DFT results

PBE+U gives Gd2Pt6Al2P (Amm2, No. 38) a magnetic moment of 0.0 μB/atom. DFT-PBEsol gives Mn3Fe3Ga2 (Amm2) a magnetic moment of 1.2 μB/atom. DFT-PBEsol predicts that Li2CeYSe4 (C2/m, No. 12) (remark: doubtful: the smearing may have much effect on the result) has a magnetic moment of 0.1 μB/atom. DFT-PBEsol predicts that MnPd (C2/m, No. 12) (under 6 GPa pressure) has a magnetic moment of 0.0 μB/atom. DFT-PBEsol gives Fe2Co3Ni3 (P4mm, No. 99) (under uniaxial strain of -0.5% in the [001] direction) a magnetic moment of 1.5 μB/atom. DFT-PBE gives spinel cadmium dichromium tetraoxide (Fd-3m, No. 227) a magnetic moment of 0.9 μB/atom. DFT-PBEsol gives β-cupric pyrophosphate a magnetic moment of 0.2 μB/atom. DFT-PBEsol predicts that CoPd (P-6m2, No. 187) (at the lattice parameters of CoFe) has a magnetic moment of 1.0 μB/atom. In the lab, unstrained CoPd (alloy, Fm-3m) shows a saturation moment per atom of 1.165 μB (magnetic induction). DFT-PBE gives MnCoPd3Cu3 (Pmm2, No. 25) a magnetic moment of 0.9 μB/atom. DFT-r2SCAN predicts that RuFe2Ni (P4/mmm, No. 123) (under uniaxial strain of +3% in the [001] direction) has a magnetic moment of 2.0 μB/atom. vdW-DF-C09 gives FeCr2S2Se2 (C2/m) (+1.6% biaxial strain in the (001) plane) a magnetic moment of 0.3 μB/atom. DFT-PBE gives a 2D slab of HfVS4 a magnetic moment of 0.0 μB/atom. PBE+U gives CsRb2MnF6 (P-1, No. 2) a magnetic moment of 0.4 μB/atom. DFT-PBE gives MnZnTi2O6 (R3) (+2.25% shear strain between [1-100] and [11-20]) a magnetic moment of 0.5 μB/atom. DFT-PBE predicts that B2 cobalt monosilicide has a magnetic moment of 0.3 μB/atom. DFT-PBE gives ScVZn2 (P4/mmm, No. 123) a magnetic moment of 0.4 μB/atom.